Simulation summary

[DFT (r2SCAN)] AlGeO4Rb in Pna2_1, no. 33: magnetic moment = 0.00 μB/atom
[rev-vdW-DF2] F2OSn2 in C2/m, no. 12: enthalpy of formation = -1.99 eV/atom
[DFT (r2SCAN)] Ca4NiPtY2 in Amm2, no. 38: largest atomic magnetic moment = 0.10 μB, magnetisation μ_0M = 0.07 T, spin polarization ratio at the Fermi energy (absolute value) = 31 %
[r2SCAN+rVV10] CaLa2Se4 in I-42d: enthalpy of formation = -2.35 eV/atom
[r2SCAN, of the electrons alone, at long wavelengths] half-Heusler PtSbSc in F-43m, no. 216: RI = 4.000, birefringence = 0.000
[G₀W₀@r2SCAN, before the exciton] CaPbClF3 in P4/nmm: computed E_g (G0W0, no excitonic correction) = 6.13 eV
[DFT (r2SCAN)] AlSn3Zr5 in P6_3/mcm, no. 193: enthalpy of formation = -0.66 eV/atom
[HSE06+D3] BaCdS2 in Pnma, no. 62: atomic volume = 25.4 Å³ per atom [measured: volume 26.38 Å³/atom (diffraction)]